Calculated properties

orthorhombic CuSiO3 (Pmma), -1% (001) biaxial strain by PBEsol+SOC (remark: not the ground state) → maximum local spin moment 0.633 μ_B, maximum absolute site-resolved orbital moment m_orb 0.062 μ_B
Cu2TiSnO6 (Pmm2) by r²SCAN+D3(BJ) (remark: not the ground state) → maximum local spin moment 0.688 μ_B
Bi2CrAlO6 (R3) by HSE06 hybrid DFT → maximum local spin moment 2.569 μ_B
cubic MnF3 (Pm-3m) by DFT-LDA → maximum local spin moment 3.865 μ_B; vs lab value: MnF3 (monoclinic, C2/c): ordered moment = 4 μB (for Mn, 4.2 K)
GdScO2 (R-3m) by r²SCAN50 → maximum local spin moment 6.856 μ_B
MgMnO3 ilmenite by optPBE-vdW (remark: not the ground state) → maximum local spin moment 2.757 μ_B; vs lab value: ordered moment = 2.527 μB (for Mn, 3 K, powder neutron diffraction)
monoclinic Mg3VO4 (P2/c), -1.2% (100) biaxial strain by r²SCAN+rVV10 → maximum local spin moment 2.252 μ_B, E_strain 3.262 meV per atom, average in-plane stress (tensile positive) -4.726 GPa
Cu2NiZrO4 (P2/m) by HSE06 hybrid DFT → maximum local spin moment 1.738 μ_B
O (P42/mnm), at 1.5 GPa by r²SCAN+SOC → maximum local spin moment 0.830 μ_B, maximum absolute site-resolved orbital moment m_orb 0.001 μ_B
rhombohedral AuCrO2 (R-3m) by BEEF-vdW (remark: not the ground state) → maximum local spin moment 2.863 μ_B
triclinic CuC2N2Se2 (P-1), same cell size and shape as CuC2N2S2 by HISS → maximum local spin moment 0.622 μ_B
cubic V4SnTe8 (F-43m) by HSE06 hybrid DFT → maximum local spin moment 2.148 μ_B
CrGaV2O8 (C2/m) by HSE06 hybrid DFT → maximum local spin moment 2.582 μ_B
tetragonal Yb3LuCo8 (P-4m2) by DFT (PBEsol) → maximum local spin moment 1.328 μ_B
orthorhombic Ca2VO3 (Immm), uniaxial strain ∥ [010]: -1.6% by r²SCAN+D3(BJ) → maximum local spin moment 2.316 μ_B, E_strain 2.948 meV per atom, σ (uniaxial, tension positive) -5.030 GPa
orthorhombic Fe3Se (Cmcm) by HSEsol → maximum local spin moment 3.139 μ_B
rhombohedral BiFeO3 (R3c) by r²SCAN+rVV10 → maximum local spin moment 3.874 μ_B; vs lab value: ordered moment = 3.75 μB (R3c, for Fe)
orthorhombic Ca3Fe2O5 (Immm) by DFT (PBEsol) (remark: doubtful: two programs disagree under PBEsol) → maximum local spin moment 2.107 μ_B
Sc3VO4Br4 (Fmm2), at 1.5 GPa by DD-RSH-CAM → maximum local spin moment 1.695 μ_B
tetragonal Cs2MoF5 (P4/mmm), +1.5% (001) biaxial strain by r²SCAN+D3(BJ)-ATM (remark: not the ground state) → maximum local spin moment 1.948 μ_B, E_strain 1.168 meV per atom, average in-plane stress (tensile positive) 0.535 GPa
trigonal Ca2CoZnO2Se2 (P3m1) by optB88-vdW+U (remark: not the ground state) → maximum local spin moment 2.527 μ_B
ilmenite NiTiO3 (R-3), uniaxial strain ∥ [0001]: -1% by SCAN+rVV10 (remark: not the ground state) → maximum local spin moment 1.663 μ_B; vs lab value: unstrained NiTiO3 (R-3): ordered moment = 2.25 μB (for Ni)
V2O2IBr3 (P1) by r2SCAN meta-GGA → maximum local spin moment 0.828 μ_B
Fe2P2O7 (C2/m) by DFT (PBEsol) → maximum local spin moment 3.482 μ_B
rhombohedral NiSnF6 (R-3) by LDA+U → maximum local spin moment 1.844 μ_B
tetragonal CoGa2S4 (I-4) by r2SCAN meta-GGA → maximum local spin moment 2.403 μ_B
monoclinic CoSn2I6 (C2/m), same cell size and shape as CoPb2I6 by SCAN+rVV10 (remark: doubtful: the run may have ended in a false, metastable or unconverged electronic or spin state) → maximum local spin moment 2.367 μ_B
orthorhombic Rb2VCl3F (Immm), uniaxial strain ∥ [001]: +2.4% by DFT-LDA (remark: not the ground state) → maximum local spin moment 3.055 μ_B
trigonal Mn2FeC6As6 (P-31m) by HISS → maximum local spin moment 4.559 μ_B
cubic Ca2VO4 (Fd-3m) by r2SCAN meta-GGA → maximum local spin moment 0.838 μ_B
hexagonal VSe (P6_3/mmc) by HSE06 hybrid DFT (remark: not the ground state) → maximum local spin moment 2.738 μ_B
monoclinic NiGa2S4 (C2/m) by OFR2 → maximum local spin moment 1.272 μ_B